| crystal | symmetry | measured | theory | calculated electronic band gap [eV] |
|---|---|---|---|---|
| Ba₃SiO₅ | #140 | - | HSE06 hybrid DFT | 5.01 |
| Mn₂La₂O₃Se₂ | #139 | optical gap = 1.38 eV (powder, absorption onset) | HSE06 hybrid DFT | 2.99 |
| MnKTe₂ | #119 | - | r2SCAN meta-GGA | 0.00 |
| Ca9Sb2As4O2 | I4/m | - | HSE06 hybrid DFT | 1.90 |
| CrVO3 | P21/m | - | r2SCAN+U | 0.89 |
| SrCaF4 | I41/amd | - | r2SCAN meta-GGA | 7.75 |
| orthorhombic HfSrO₃ | #62 | HfSrO3 (Pnma): band gap = 6.1 eV (film, spectroscopic ellipsometry) | HSE06 hybrid DFT | 5.85 |
| SrCsAs | #129 | - | HSE06 hybrid DFT | 1.63 |
| cubic perovskite MnTlCl₃ | #221 | - | r2SCAN+U | 4.31 |
| CaBaSiO₄ | #82 | - | HSE06 hybrid DFT | 5.89 |
| AlBa₂F₇ | #84 | - | DD-RSH-CAM with spin-orbit coupling | 12.70 |
| Ra₄Sb₂O | #107 | - | HSE06 hybrid DFT | 1.21 |